| compound | space group | case | measured | functional | remark | result |
|---|---|---|---|---|---|---|
| Na₂La₂Si₃O₁₀ | I4/mmm, no. 139 | - | - | SevenNet-l3i5+D3(BJ) (machine-learned potential) | - | shear modulus (Hill average) 68.59 GPa; Young's modulus (Hill average) 164.1 GPa; elastic constant C11 164.0 GPa; elastic constant C12 95.89 GPa; elastic constant C13 33.69 GPa; elastic constant C33 164.6 GPa |
| CdSeO4 | Cmcm | on the lattice of MgSeO4 | - | PBE | - | mean distance to the nearest neighbour 1.744 Å; mean distance from the Cd site to its 6 nearest neighbours 2.229 Å |
| tantalum iridium oxide (TaIrO₄) | P2₁/c, no. 14 | pressure: 5 GPa | - | PBEsol | doubtful: the gap is so narrow that the bands may be inverted | hole mass (harmonic mean over directions) 0.980 m_e |
| Fe-Ni compound Fe₃Ni₄ | C2/m, no. 12 | - | - | PBEsol | - | density of states within about 0.2 eV of the Fermi level 0.982 states/eV per atom; spin polarisation near the Fermi level -65.93 %; largest spin moment on one atom 2.646 μB |
| nickeline (nickel arsenide) | - | (0001) plane strained biaxially by -1.6% | - | SevenNet-0 (machine-learned potential) | without LO-TO splitting | highest zone-center phonon 189 cm⁻¹ |
| cadmium zinc selenide (CdZn₂Se₃) | P3m1, no. 156 | P3m1 atomic arrangement with 33% mixed pairs | - | r2SCAN | - | volume 24.7 Å³ per atom |
| tantalum niobium oxide (TaNbO₅) | P2/m, no. 10 | +1.5% shear deformation between [001] and [010] | - | AM05 | doubtful: the cells may differ in a second way, such as a distortion that only some of them made, so their differences needn't come from the stated change | computed band gap 1.79 eV |
| In₂AsSb | R3m, no. 160 | +1% uniaxial strain parallel to [11̄00] | - | MACE-MPA-0 (machine-learned potential) | - | energy relative to the unstrained cell 0.517 meV/atom; uniaxial stress, positive in tension 0.500 GPa |
| cadmium tantalum oxide (CdTaO₃) | Pm3̄m, no. 221 | - | - | SCAN | - | density of states within about 0.2 eV of the Fermi level 0.378 states/eV per atom |
| CdS | P63mc | - | CdS (hexagonal, P63mc): static permittivity = 8.9 (single crystal) | PBEsol | doubtful | static dielectric constant 9.8 |
| Cd₆S₂Se₃Te | P3m1, no. 156 | - | - | PET-OMAD-S+D3(BJ) (machine-learned potential) | - | bulk modulus 56 GPa |
| yttrium tantalate (YTaO₄) | Pmn2₁, no. 31 | - | YTaO4 (P2/c): volume = 12.22 Å³/atom (diffraction) | PBEsol | doubtful | volume 21.7 Å³ per atom |